PBE0 gives rhombohedral BiI₃ (space group R3̄) (on the r2SCAN+rVV10 structure) a calculated least direct gap of 3.74 eV. Measurements on it find a smallest direct gap of 1.96 eV (single crystal, spectroscopic ellipsometry).
optB88-vdW gives Bi12GeO20 (space group I23) a calculated least direct gap of 2.75 eV.
GGA-PBE predicts that K₂PdSe₁₀ (space group Pbam) has a calculated least direct gap of 0.89 eV.
an optimally tuned hybrid with spin-orbit coupling gives RbSn2Br5 (space group I4/mcm) (on the r2SCAN+rVV10 structure) a calculated least direct gap of 3.97 eV. In experiments on RbSn2Br5 (I4/mcm), the optical gap is 3.2 eV (powder, optical spectroscopy).
QSGW gives cubic Rb₂TeI₆ (on the r2SCAN+rVV10 structure) a calculated least direct gap of 3.12 eV.
r²SCAN0 predicts that Cs₂HgSe₂ (space group Pbam) (on the r2SCAN+rVV10 structure) has a calculated least direct gap of 3.76 eV. Experimentally, it has an optical gap of 3.0 eV (at an unstated temperature, by diffuse reflectance, on a powder).
HSE06+D3 predicts that Nd2Ti2O7 (space group P21) (remark: 4f levels left out) has a calculated least direct gap of 4.59 eV.
TASK gives Pb2MnO4 (space group P-421c) (on the r2SCAN+U structure) a calculated least direct gap of 1.59 eV.
HSE predicts that HoFeO₃ (space group Pnma) (remark: 4f levels left out) has a calculated least direct gap of 3.65 eV. Experimentally, it has an optical gap of 2.07 eV (taking the gap as direct, at room temperature, from a Tauc plot of absorbance, on a polycrystal).
r²SCAN predicts that Mg3Al2Si3O12 (space group Ia-3d) has a calculated least direct gap of 6.12 eV. Measurements on it find a band gap of 8.7 eV (pyrope, 300 K, normal-incidence specular reflectance).
vdW-DF2 predicts that cubic perovskite KMnF₃ (space group Pm3̄m) has a calculated least direct gap of 2.46 eV.
PBE+D3 gives iridarsenite (IrAs2) (space group P21/c) a calculated least direct gap of 0.99 eV.
LAK gives tetragonal CsPb₂Br₅ (on the r2SCAN+rVV10 structure) a calculated least direct gap of 3.88 eV.
CAM-B3LYP predicts that orthorhombic Ba₂SiO₄ (space group Pnma) (on the r2SCAN structure) has a calculated least direct gap of 9.71 eV.
r²SCANh predicts that LiNbO3-type LiTaO₃ has a calculated least direct gap of 5.27 eV. Measurements on LiTaO3 (R3c) find a smallest direct gap of 4.9 eV (298 K).
optB86b-vdW predicts that FeOCl (space group Pmmn) has a calculated least direct gap of 0.39 eV.
B3LYP predicts that RbPb2Cl5 (space group P21/c) (on the r2SCAN+rVV10 structure) has a calculated least direct gap of 5.13 eV. When it is measured, the band gap is 4.83 eV (monoclinic).
HISS gives SbSeI (space group Pnma) (on the r2SCAN+rVV10 structure) a calculated least direct gap of 2.30 eV.
LDA gives CrCl3 (space group C2/m) a calculated least direct gap of 1.60 eV. As measured, it has an optical gap of 3.1 eV (monoclinic layered, optical transmission).
r²SCANh predicts that B6P (space group R-3m) (on the r2SCAN structure) has a calculated least direct gap of 3.36 eV.
CAM-B3LYP gives Tl₂Cu₂SnS₄ (space group Ibam) (on the r2SCAN structure) a calculated least direct gap of 4.11 eV.
QSGW gives 2H-WSe₂ (on the r2SCAN+rVV10 structure) a calculated least direct gap of 1.96 eV. When WSe2 (P63/mmc) is measured, the smallest direct gap is 1.69 eV (as the energy of the A exciton, extrapolated to 0 K, by reflectance contrast spectroscopy, on a flake 20 nm thick).
HSEsol predicts that rhombohedral TiF₃ (space group R3̄c) has a calculated least direct gap of 2.27 eV.
PBE0 predicts that La₂O₂(SO₄) (space group C2/c) has a calculated least direct gap of 7.77 eV. Experimentally, it has a band gap of 5.3 eV (monoclinic).